Simulation summary

Compound; Space group; Case; measured; Method; Remark; net magnetic moment μ [μB/atom]
tetragonal manganese palladium boride (Mn5Pd15B); P4mm, No. 99; -; -; GGA-PBE; -; 0.24
cubic perovskite BaRuO3; Pm-3m; on the lattice of SrRuO3; unstrained BaRuO3 (3C cubic perovskite, Pm-3m): saturation moment per atom 0.16 μB; GGA-PBEsol; -; 0.20
tetragonal intermetallic Co4Al3Fe; P4/mmm, No. 123; (100)-plane biaxial strain: +3%; -; LDA; -; 0.66
rhombohedral Mn3O6Te; R-3, No. 148; -; -; r²SCAN; not the ground state; 1.50
LiMn6In3Sb3; P-6m2; -; -; GGA-PBE; -; 1.09
orthorhombic potassium lanthanum chromium oxide (KLaCrO3); Imm2, No. 44; -; -; r²SCAN; not the ground state; 0.66
trigonal AsClV; P3m1, No. 156; (0001)-plane biaxial strain: +2%; -; PBE+D3(BJ); -; 0.06
FeCo2NiB4; Pm; -4.5% biaxial strain in the (100) plane, other dimensions held; -; GGA-PBE; -; 0.01
trigonal copper cobalt manganese fluoride (CuCoMnF6); P-31c, No. 163; -; -; r²SCAN; -; 0.11
tetragonal intermetallic TiNb3Co8; P-4m2, No. 115; under biaxial strain of -1.5% in the (001) plane, other dimensions fixed; -; GGA-PBE; -; 0.20
CrSO4; Pnma; -; -; PBE+U; -; 0.00
Fe4O3F5; Cmcm; -; -; HSE; not the ground state; 1.43